Calculated properties

Task: estimate the r2SCAN result for Mg2Zn3O5 (space group Cm) (-1.5% biaxial strain in the (001) plane).
Answer: computed band gap 2.1 eV
As measured, Zn0.6Mg0.4O (alloy, wurtzite, P63mc) has an optical gap of 4.35 eV (film, 298 K, approximate, excitonic absorption edge, barrier layers, optical transmittance).

Q: What does PBE+D3 give for demicheleite-(Br) (BiSBr) (space group Pnma, No. 62) (ε_biax = -3% in the (100) plane)?
A: The volume per atom is 27 Å3/atom.
Experiment gives unstrained BiSBr (Pnma) a volume of 26.00 Å³/atom (diffraction).

Q: What does PBEsol give for Sr₂HfSnO₆ (space group Fm-3m, No. 225) (in the Sr₂HfGeO₆ lattice)?
A: The computed band gap is 5.1 eV.

Task: estimate the PBEsol result for FeSi-type RuGe (ε_biax = +1.5% in the (001) plane).
Answer: E_strain 4.374 meV atom⁻¹ and ⟨σ∥⟩ (tension positive) 3.516 GPa

Q: What does PBEsol give for Ga3AlN3P (space group P3m1) (+2.25% shear strain between [0001] and [1-100])?
A: The nearest-neighbor distance averaged over all atoms is 1.977 Å, the shortest N–neighbor distance in the first coordination shell is 1.886 Å and the longest center-to-vertex distance in the N coordination polyhedron is 2.013 Å.

Q: What does PET-OMat-S (machine-learned potential) give for La₂ScTi (space group Pmm2, No. 25)?
A: The ΔHf is 0.3 eV per atom.

Task: estimate the PBE result for ordered Cd₀.₂₅Zn₀.₇₅O (space group Pm, No. 6) (ε_biax = -1.5% in the (001) plane).
Answer: electron effective mass 0.08 m₀

Task: estimate the SevenNet-l3i5 (machine-learned potential) result for Ca₃Mg₂ (space group P4/mbm, No. 127) (remark: doubtful: it relaxed to a cell whose proportions differ from the given one's by over 8%; without LO-TO splitting).
Answer: top zone-centre optical mode 210 cm-1

Q: What does PBEsol give for SiGe (space group Pmna) (-2% biaxial strain in the (001) plane)?
A: The volume per atom is 21 Å3/atom.

Q: What does PET-MAD-S 1.6+D3(BJ) (machine-learned potential) give for ZrSnS₄ (space group P2/m, No. 10)?
A: The VRH shear modulus G is 21.67 GPa, the Young's modulus (Voigt–Reuss–Hill average) is 53.99 GPa and the VRH Poisson's ratio is 0.246.

Q: What does PBE give for WRe (space group Cmmm, No. 65) (ε_biax = -2% in the (100) plane) (remark: doubtful: differences from other cells or methods may come from unequal k-meshes, smearings or other settings)?
A: The lowest Γ-point phonon frequency excluding acoustic modes (imaginary reported as negative) is 105.2 cm-1.

Q: What does rigid-ion Morse (force field) give for SrAl₂SnO₆ (space group P4/mmm, No. 123) (remark: without LO-TO splitting)?
A: The top zone-centre optical mode is 849 cm-1.

Task: estimate the SCAN result for Na₂CuF₄ (space group P2₁/c, No. 14) ([010] axis strained by +3%, remaining dimensions unchanged).
Answer: net magnetic moment μ 0.1 μB per atom

Q: What does HSE06@PBE give for a sheet of HfZrSe4 (+2.4% biaxial strain in its plane)?
A: The conduction band minimum below the vacuum level is 4.6 eV.

Q: What does PBE+D3(BJ) give for gamma-In2S3 (space group P-3m1) (+2% biaxial strain in the (0001) plane) (remark: without LO-TO splitting)?
A: The top zone-centre optical mode is 278 cm-1.
In experiments on unstrained In2S3 (beta, I41/amd), the highest zone-centre phonon is 368 cm⁻¹ (300 K, Raman).

Task: estimate the PBEsol result for In₂CrO₆ (space group P-31m, No. 162) (uniaxially strained by +3% along [0001]).
Answer: volume per atom 11 Å3/atom

Task: estimate the TPSS result for In₃TeSeS (space group Cm, No. 8).
Answer: electron effective mass 0.14 m₀

Q: What does r2SCAN give for ordered Sn₀.₅Ge₀.₅S₂ (space group Cmmm, No. 65)?
A: The ΔHf is -0.2 eV per atom.

Q: What does PBE give for GeSi2O6 (space group C222)?
A: The computed band gap is 4.6 eV.

Task: estimate the rVV10 result for BN (space group P63/mmc) (+1% biaxial strain in the (0001) plane).
Answer: a-axis length 2.541 Å, crystal density 2.200 g cm⁻³, nearest-neighbor distance averaged over all atoms 1.467 Å, shortest B–neighbor distance in the first coordination shell 1.467 Å, longest center-to-vertex distance in the B coordination polyhedron 1.467 Å and εzz (z normal to the (0001) plane) 0.167 %
As measured, unstrained BN (hexagonal, P63/mmc) has a = 2.507 Å and a density of 2.3 g/cm³.

Q: What does optB86b-vdW give for Li₂IrIn (space group F-43m, No. 216)?
A: The mean density of states in a window of roughly ±0.2 eV centred on EF is 0.318 states/eV per atom and the mean carrier speed at the Fermi energy is 7.766 10⁵ m/s.

Q: What does PBE give for ordered Zr₂.₅Ti₀.₅Cr₂Ga₃ (space group Amm2, No. 38)?
A: The net magnetic moment μ is 0.0 μB per atom.

Q: What does MACE-MPA-0 (machine-learned potential) give for AlGaN2 (space group R3m)?
A: The ΔHf is -1.0 eV per atom.

Task: estimate the r2SCAN result for BaTaO₃ (space group Pm-3m, No. 221) (remark: doubtful).
Answer: mean density of states in a window of roughly ±0.2 eV centred on EF 0.245 states/eV per atom